{"formula": "CuCo₁₁O₁₁F", "sg": "C2/m", "xc": "r2SCAN+U", "cell volume per atom [A^3/atom]": 9.8}
{"formula": "LiCu₃Si", "sg": "Cmcm", "xc": "r2SCAN meta-GGA", "cell volume per atom [A^3/atom]": 11.5}
{"formula": "Ca₅YWO₇F₅", "sg": "P1", "xc": "r2SCAN+rVV10", "cell volume per atom [A^3/atom]": 13.5}
{"formula": "TaPtAl", "sg": "F-43m", "xc": "r2SCAN meta-GGA", "cell volume per atom [A^3/atom]": 18.3}
{"formula": "L12 LaSn₃", "sg": "Pm-3m", "xc": "r2SCAN meta-GGA", "cell volume per atom [A^3/atom]": 27.7, "measured": "volume = 27.17 Å³/atom (diffraction)"}
{"formula": "ScCu₃Al₂", "sg": "P6/mmm", "xc": "r2SCAN meta-GGA", "cell volume per atom [A^3/atom]": 14.8}
{"formula": "KCd₂AlO₄", "sg": "I-42m", "xc": "r2SCAN meta-GGA", "cell volume per atom [A^3/atom]": 14.4}
{"formula": "MoNiP₈", "sg": "P-31c", "xc": "r2SCAN meta-GGA", "cell volume per atom [A^3/atom]": 14.8, "measured": "volume = 14.63 Å³/atom (diffraction)"}
{"formula": "Nb₆BiTe", "sg": "P4mm", "xc": "r2SCAN meta-GGA", "cell volume per atom [A^3/atom]": 21.3}
{"formula": "SrSc₈Mg₂₃", "sg": "P4/mmm", "xc": "r2SCAN meta-GGA", "cell volume per atom [A^3/atom]": 23.4}
{"formula": "CsMo(SO₄)₂", "sg": "P-3", "xc": "r2SCAN+U", "cell volume per atom [A^3/atom]": 15.9}
{"formula": "Ge₄Te₃Se₄", "sg": "P-3", "xc": "r2SCAN+rVV10", "cell volume per atom [A^3/atom]": 27.9}
{"formula": "Fe₂AlB₂", "sg": "Pbam", "xc": "r2SCAN meta-GGA", "cell volume per atom [A^3/atom]": 8.9, "measured": "Fe2AlB2 (Cmmm): volume = 9.28 Å³/atom (diffraction)"}
{"formula": "InPO₄", "sg": "Pmn2₁", "xc": "r2SCAN meta-GGA", "cell volume per atom [A^3/atom]": 12.2, "measured": "InPO4 (Cmcm): volume = 11.75 Å³/atom (diffraction)"}
{"formula": "K₃Y₁₅Sn₄Se₁₄", "sg": "P-1", "xc": "r2SCAN meta-GGA", "cell volume per atom [A^3/atom]": 27.2}
{"formula": "Nb₄CoGa", "sg": "P4/mcc", "xc": "r2SCAN meta-GGA", "cell volume per atom [A^3/atom]": 16.3}
{"formula": "Mn₆SnO₈", "sg": "Fm-3m", "xc": "HSE06 hybrid DFT", "cell volume per atom [A^3/atom]": 11.8}
{"formula": "Zn16GaGe8Si8As31", "sg": "P1", "xc": "r2SCANh", "cell volume per atom [A^3/atom]": 21.9}
{"formula": "Pm₈Al₃N₆", "sg": "P-3m1", "xc": "r2SCAN meta-GGA", "cell volume per atom [A^3/atom]": 18.6}
{"formula": "Rb₃Ba₇₀(BO₃)₂₄P₂₃", "sg": "P-3m1", "xc": "r2SCAN meta-GGA", "cell volume per atom [A^3/atom]": 22.7}
{"formula": "K₂Ra₂BaO₄", "sg": "Cm", "xc": "r2SCAN meta-GGA", "cell volume per atom [A^3/atom]": 24.5}
{"formula": "ThCuBe", "sg": "P63/mmc", "xc": "r2SCAN meta-GGA", "cell volume per atom [A^3/atom]": 18.6}
{"formula": "RuOs3", "sg": "Pmmn", "xc": "r2SCAN meta-GGA", "cell volume per atom [A^3/atom]": 13.9}
{"formula": "Mg₅InSb₄", "sg": "Cm", "xc": "r2SCAN meta-GGA", "cell volume per atom [A^3/atom]": 27.1}
{"formula": "In₄Ga₅P₉", "sg": "I-4m2", "xc": "r2SCAN meta-GGA", "cell volume per atom [A^3/atom]": 22.6}
{"formula": "Pt₂TlIn", "sg": "P-6m2", "xc": "r2SCAN meta-GGA", "cell volume per atom [A^3/atom]": 21.0}
{"formula": "Sr₃In₄Ga₂As₆", "sg": "C2/m", "xc": "r2SCAN meta-GGA", "cell volume per atom [A^3/atom]": 27.2}
{"formula": "Si", "sg": "C2/m", "xc": "r2SCAN meta-GGA", "cell volume per atom [A^3/atom]": 20.4, "measured": "Si (Fd-3m): volume = 20.02 Å³/atom (300 K, diffraction)"}
{"formula": "Hg₇SnAs₄I₆", "sg": "P2₁3", "xc": "r2SCAN+rVV10", "cell volume per atom [A^3/atom]": 31.8}
{"formula": "HoScReOs3", "sg": "R3m", "xc": "r2SCAN meta-GGA", "cell volume per atom [A^3/atom]": 17.3}
{"formula": "Ni₃Ga₃Al", "sg": "I4₁/acd", "xc": "r2SCAN meta-GGA", "cell volume per atom [A^3/atom]": 13.0}
{"formula": "Hf₈CN₄", "sg": "R-3m", "xc": "r2SCAN meta-GGA", "cell volume per atom [A^3/atom]": 14.4}